Simulation summary

Within BEEF-vdW, Nb2V4MoMn (space group Cmmm, orthorhombic) is found to have a DOS within ~0.4 eV of E_F of 1.055 states/eV per atom. Within rev-vdW-DF2, Te3As4 (space group C2/m, monoclinic) is found to have a unit-cell parameter a of 6.972 Å, a b-axis length of 4.032 Å, a c-axis lattice parameter of 13.11 Å, a ρ of 6.247 g cm⁻³, an avg. NN distance r_NN of 2.805 Å and an avg. distance from As to its 3 NNs of 2.742 Å. Within r2SCAN+SOC, the (0 0 1) surface plane of LaPdSn2 (space group Cmcm, orthorhombic) (t_film = 9.3 Å) is found to have a DOS within ~0.2 eV of E_F of 0.524 states/eV per atom. Within MACE-MPA-0 (machine-learned potential), ThPbI2Br4 (space group Cc, monoclinic) is found to have a formation energy of -1.5 eV/atom. The (0001) surface plane of trigonal BiF3 (t_film = 7.2 Å) was studied in HSE06, where its calculated VBM–CBM gap equals 6.2 eV. A zinc atom occupying an indium lattice site (Zn_In) (next to 3 In and 6 La) in La3Co2In4 (space group P3, trigonal) (1 of 12 replaced) was studied in r2SCAN (remark: doubtful: a reported test of magnetic order or of stability may not show what is said of it), where its DOS within ~0.4 eV of E_F equals 0.778 states/eV per atom. Within PBEsol, a neutral missing bismuth atom (V_Bi) in Ca2BiO4 (space group Fd-3m, cubic) (56-atom supercell, referenced to the pure elements) is found to have an E_form of 6.4 eV. Within r2SCAN, a neutral missing silicon atom (V_Si) (site 2 of 2) in SnGe3Si (space group Cm, monoclinic) (supercell size: 30 atoms) is found to have an average displacement of first-nearest-neighbor atoms away from the defect site of -0.204 Å and a maximum host-atom displacement of 0.448 Å. Within TASK, the (010) surface of MgCdS2 (space group Cm) (6.1 Å film) is found to have an EA of 2.3 eV. IrCu2Al4 (space group Cmmm, orthorhombic) was studied in HSE06, where its DOS within ~0.4 eV of E_F equals 0.177 states/eV per atom. When Ba2ZrO4 (I4/mmm) is measured, the volume is 17.16 Å³/atom (diffraction). Within r2SCAN+D3(BJ)-ATM, Ruddlesden-Popper Ba2ZrO4 (space group I4/mmm, tetragonal) is found to have a cell volume per atom of 17 Å^3/atom. Experiment gives CuWO4 (P-1) a band gap of 2.3 eV. Within r2SCAN, monoclinic wolframite-type CuWO4 (remark: not the ground state) is found to have a calculated VBM–CBM gap of 0.6 eV.